cubic HfFe2 (space group Fd-3m)
functional: GGA-PBE
net spin moment: 0.99 μB/atom
observed: saturation moment per atom = 1.12 μB (4.2 K, saturation magnetization)

orthorhombic Si7C4Ge3 (space group Imm2), under biaxial strain of -1.2% in the (001) plane
functional: MACE-MPA-0 (machine-learned potential)
strain energy: 1.894 meV/atom
average in-plane stress (tensile positive): -1.814 GPa

monoclinic V2O5 (space group Cm)
functional: r2SCAN meta-GGA
mean atomic volume: 12.1 Å3/atom
observed: V2O5 (Pmmn): volume = 12.65 Å³/atom (diffraction)

tetragonal Co3Pt2Cu3 (space group P-4m2), uniaxial strain ε = +0.75% along [001]
functional: BLYP
net spin moment: 0.73 μB/atom

tetragonal Pb2TiSnO6 (space group P4/mmm)
functional: DFT-LDA
electron effective mass m*: 0.30 m_0

orthorhombic ZnCdCu2F8 (space group Cmme)
functional: r²SCANh
largest atomic spin magnetic moment: 0.807 μ_B

cubic BaZrO3 (space group Pm-3m), initial space group P4mm
functional: r2SCAN meta-GGA
remark: doubtful: it includes the strain energy of another functional's geometry
ΔH_f: -3.60 eV atom⁻¹
observed: formation enthalpy = -1779.4 kJ/mol

tetragonal Ni2OF2 (space group P42/nmc)
functional: PBE+U
net spin moment: 0.00 μB/atom

cubic KI (space group Fm-3m), at 8 GPa
functional: PET-MAD-S 1.6 (machine-learned potential)
mean atomic volume: 32.5 Å3/atom
observed: KI (Fm-3m) at ambient pressure: volume = 43.78 Å³/atom (diffraction)

orthorhombic AuCdGa4 (space group Pmn21)
functional: PBE+D4
remark: doubtful: the average over energy may be far from the value at the Fermi level itself, and can even change the other way
density of states within about 0.4 eV of the Fermi energy: 0.327 states/eV per atom

hexagonal MoVSe4 (space group P-6m2)
functional: DFT-LDA
largest atomic spin magnetic moment: 0.614 μ_B

SnSi2O6 (space group C222)
functional: PBE0@PBE
theoretical energy band gap: 5.92 eV